Calculated properties

Compound; Space group; System; lab value; Method; Remark; Volume [A^3/atom]
fluorite TiO2; Fm-3m; -; TiO2 (P42/mnm): volume = 10.38 Å³/atom (diffraction); PBEsol; -; 9.1
half-Heusler HfPtGe; F-43m; -; -; PET-OMat-S+D3(BJ) (machine-learned potential); -; 19.1
CsGaS2-mC16; C2/c; -; volume = 30.83 Å³/atom (diffraction); PBE+D4; -; 31.4
Sc2AgCuCl8; P-4; +4.5% (110) biaxial strain; -; SevenNet-l3i5 (machine-learned potential); -; 31.6
half-Heusler YNiBi; -; -1.5% (001) biaxial strain; -; PBEsol; -; 21.3
AgCu5Al6; Pmmm; -; -; PBE; -; 14.2
Al4P2AsSb; Cm; -1.5% uniaxial strain along [010]; -; PBE; -; 23.5
LuYAl2O6; P-3m1; -; -; SevenNet-0 (machine-learned potential); -; 11.7
Cu5Zn; P-3m1; -; -; MACE-MPA-0 (machine-learned potential); -; 12.4
zinc blende ZnSe; -; -; volume = 22.76 Å³/atom (diffraction); r2SCAN+D3(BJ); -; 22.4
ordered TlInI0.5Cl0.5Br; P4mm; uniaxial strain ε = -3.6% along [110]; -; PBE; -; 34.7
Hg2MgSTe2; Imm2; uniaxial strain ε = +2% along [100]; -; MACE-MPA-0 (machine-learned potential); -; 32.9
ZrSe2 (zirconium(IV) selenide); Fm-3m; -; -; PBEsol; -; 22.9
Ga6AlP3As4; R3m; +1.5% uniaxial strain along [11-20]; -; PET-OMat-S (machine-learned potential); -; 22.7
Ta4CN; P31m; -; -; PET-OMat-S (machine-learned potential); -; 13.7
TaNbO4; Pmmm; -2.4% uniaxial strain along [010]; -; SevenNet-0 (machine-learned potential); -; 12.0
AuIn4; Ccce; -2% biaxial strain in the (010) plane; -; PBEsol; -; 23.7
CuInP2Se6 (copper indium phosphorus selenide); P-31c; -; -; SevenNet-0+D3(BJ) (machine-learned potential); -; 22.4
PbGe3Se4; Pm; -; -; rev-vdW-DF2; -; 24.9
SnSSe; P-3m1; -; -; rev-vdW-DF2; -; 24.4
CrNiTi2O6; R3; -; -; PET-OMat-S (machine-learned potential); not the ground state; 10.7
Ba2LiScO4; P4/mmm; +0.5% (001) biaxial strain; -; MACE-MPA-0 (machine-learned potential); -; 17.8
ordered LiTa0.5Nb0.5O3; R3; R3 ordering, 25% unlike pairs; -; MACE-MPA-0+D3(BJ) (machine-learned potential); -; 11.2
ZrCo3B2; P6/mmm; uniaxial strain ε = +1% along [11-20]; unstrained ZrCo3B2 (P6/mmm): volume = 10.39 Å³/atom (diffraction); PBEsol; -; 10.1